Simulation summary

When the (100) surface of Pt2TiZrSi2 [No. 31] (3.8 Å thin film) is calculated with PBEsol, the WF is 4.38 eV.

We ran PBEsol on the (110) surface of Mo5As4 [No. 87] (6.8 Å thin film) and found that its WF is 4.27 eV.

We ran rev-vdW-DF2 on a nanosheet of PtTe [No. 166] (2L) and found that its WF is 4.82 eV.

We ran LDA on the (100) surface of BiY2O2 [No. 139] (5.8 Å thin film) and found that its WF is 3.36 eV.

We ran LDA on the (001) surface of orthorhombic NiTiSi [No. 62] (7.0 Å thin film) and found that its WF is 4.05 eV.

We ran r2SCAN on the (010) surface of NiPtSi2 [No. 31] (16.2 Å thin film) and found that its WF is 4.95 eV.

We ran PBEsol on the (100) surface of TiHfSi2 [No. 31] (7.4 Å thin film) and found that its WF is 3.83 eV.

We ran PW91 on the (11-20) surface of Ti2Hf [No. 187] (4.7 Å thin film) and found that its WF is 3.16 eV.

Experiment gives NbSe2 (P63/mmc) a work function of 5.9 eV. We ran PBE+D3(BJ) on a nanosheet of niobium diselenide [No. 194] (4L) and found that its WF is 5.60 eV.

Experimentally, HfN (Fm-3m) has a work function of 3.7 eV. We ran PBE on the (10-10) surface of HfN [P63/mmc] (10.9 Å film) and found that its WF is 3.78 eV.

When the (010) surface of NbMo2 [Fmmm] (11.3 Å film) is calculated with PBE, the WF is 4.48 eV.

When the (11-20) surface of L11 PdPt (6.9 Å thin film) is calculated with PBEsol, the WF is 4.94 eV.

When the (100) surface of h-Al2Ti (7.8 Å thin film) is calculated with r2SCAN, the WF is 4.27 eV.

When a (101)-oriented slab of titanium hydride (approximately 8 Å thick, with F on the outermost H sites) is calculated with PBEsol, the WF is 3.96 eV.

When the (10-10) surface of Al3NbTi2 [No. 164] (3.9 Å thin film) is calculated with PBEsol, the WF is 4.12 eV.

We ran r²SCAN+rVV10 on a sheet of ZrSnS2Se2 [Cm] (1 layer) (remark: doubtful) and found that its WF is 6.27 eV.